DFT results

Within DFT (r2SCAN), Al1 O4 Sb1 (P2/c) is found to have a density of 5.892 g/cm³, a mean distance to the nearest neighbour of 1.910 Å, a lattice constant a of 4.463 Å, a lattice constant b of 5.453 Å, a lattice constant c of 4.928 Å and a β of the conventional cell of 90.21 °.

Within rev-vdW-DF2, HfIr2Cu (P4/mmm) is found to have a lowest optical phonon at the zone centre (negative if imaginary) of 111.6 cm⁻¹.

Within hybrid DFT (HSE06), Au1 In1 Sb2 (Cmmm) is found to have a density of states within about 0.2 eV of the Fermi level of 0.477 states/eV per atom.

Within MACE-MPA-0 (machine-learned potential), Co2 Ga3 Ti3 (P-62m) is found to have a lowest optical phonon at the zone centre (negative if imaginary) of 114.5 cm⁻¹.

Within DFT (r2SCAN), Cu3N (Pm-3m) (+3% uniaxial strain along [111], other dimensions held) is found to have a lowest optical phonon at the zone centre (negative if imaginary) of 86.80 cm⁻¹.

Within rVV10, LuAlBr4Cl2 (C2) is found to have an energy of formation of -1.84 eV/atom.

Hf5 S6 Ti1 (P-62m) (biaxially strained by +1% in the (0001) plane) was studied in hybrid DFT (HSE06), where its calculated band gap equals 0.00 eV.

Within r²SCAN+rVV10, Mo1 Nb1 Se1 Te3 (P3m1) (biaxially strained by +1.5% in the (0001) plane) (remark: doubtful: two programs disagree under rVV10) is found to have a net moment of 0.14 μB/atom.

Ga4Al4P3As5 (Cm) (on the lattice of In4Al4P3As5) was studied in DFT (r2SCAN), where its mean distance to the nearest neighbour equals 2.499 Å and its mean distance from the Ga site to its 4 nearest neighbours equals 2.525 Å.

Ni3Si (Pm-3m) (+2% uniaxial strain along [110], other dimensions held) was studied in hybrid DFT (HSE06) (remark: without LO-TO splitting), where its top optical phonon equals 324 cm-1.

Within hybrid DFT (HSE06), O4 Sc1 Ta1 (I-4m2) is found to have an energy of formation of -3.34 eV/atom.

Ir2GaAl (P4/mmm) (on the lattice of Co2GaAl) was studied in r²SCAN+rVV10, where its density of states within about 0.2 eV of the Fermi level equals 0.202 states/eV per atom and its mean Fermi velocity equals 4.279 10⁵ m/s.

RbLaAu2Br6 (R3) (on the lattice of RbLaIn2Br6) was studied in DFT (r2SCAN) (remark: doubtful: two programs disagree under PBEsol), where its calculated smallest direct gap equals 2.171 eV.

Within DFT (PBEsol), As3 B1 Ga1 In1 (Cm) (remark: without LO-TO splitting) is found to have a top optical phonon of 599 cm-1.

When C (Fd-3m) is measured, the volume is 5.67 Å³/atom (303 K, diffraction). Within AFQMC, diamond (C) is found to have a volume of 5.6 Å³/atom.

Within DFT-LDA, Hf1 S6 Te2 W3 (P3m1) is found to have a density of states within about 0.4 eV of the Fermi level of 0.165 states/eV per atom.

ordered Hg0.75Cd0.25Se0.25Te0.75 (Pmm2) (cell parameters taken from Hg3ZnSeTe3) was studied in DFT (PBEsol), where its calculated band gap equals 0.00 eV.

Within DFT (r2SCAN), Au1 Cu2 Ga3 Sn3 Zr3 (P-1) is found to have a density of states within about 0.4 eV of the Fermi level of 0.357 states/eV per atom, a shear modulus (Hill average) of 47.42 GPa, a Young's modulus (Hill average) of 124.6 GPa, a highest zone-centre vibration of the computed cell of 233.2 cm⁻¹, an energy of mixing from ZrAuGaSn and ZrCuGaSn in the Pmmm structure of 5.417 meV/atom and a Poisson's ratio (Hill average) of 0.314.

Bi1 Ga1 Nb6 (Pm-3) was studied in vdW-DF3-opt1, where its density of states within about 0.2 eV of the Fermi level equals 1.375 states/eV per atom.

Within DFT-LDA, ordered Mg0.5Hg0.5S (R-3m) is found to have a volume of 21.9 Å³/atom.

Co2 Ge1 S4 (I-42m) was studied in vdW-DF-cx (remark: doubtful: it includes the strain energy of another functional's geometry), where its energy of formation equals -0.37 eV/atom.

Within GFN1-xTB (tight binding), Si5 Sn1 (I-4m2) (remark: without LO-TO splitting) is found to have a top optical phonon of 455 cm-1.

Ag1 Cu1 In4 (P4/mmm) was studied in hybrid DFT (HSE06), where its volume equals 22.8 Å³/atom.

Within PBE0+SOC, Pd1 Rb2 S2 (Immm) (-0.5% strain applied along the [100] axis) is found to have a calculated smallest direct gap of 3.588 eV.

Within DFT-LDA, Au1 Cs5 O2 Te1 (P4/mmm) (remark: without LO-TO splitting) is found to have a top optical phonon of 600 cm-1.

Within DFT (PBEsol), Sn2Ge3SiN8 (R3m) (+1.5% uniaxial strain along [0001]) (remark: doubtful: two programs disagree under PBEsol) is found to have a lattice thermal conductivity along the c axis at 300 K of 10.46 W/(m K).

Within SevenNet-l3i5 (machine-learned potential), GdCuMnGe2 (I-4m2) (-3.6% biaxial strain in the (100) plane, other dimensions held) is found to have an energy relative to the unstrained cell of 26.03 meV/atom and a mean in-plane stress, positive in tension of -7.412 GPa.

Within DFT (PBEsol), Ag2 In1 Y1 (I4/mmm) is found to have a density of states within about 0.4 eV of the Fermi level of 0.360 states/eV per atom.

Within HISS, S6 Si2 Ti1 (P-31m) (remark: doubtful) is found to have a calculated smallest direct gap of 1.457 eV.

Within DFT (r2SCAN), ZnCd3Te4 (Pmm2) is found to have a mean electron mass of 0.09 m_e.

Within DFT (PBEsol), Ga4AsP3 (I-42m) is found to have a lowest optical phonon at the zone centre (negative if imaginary) of 90.80 cm⁻¹.

rock-salt InSe (Fm-3m) was studied in DFT-LDA, where its volume equals 23.8 Å³/atom.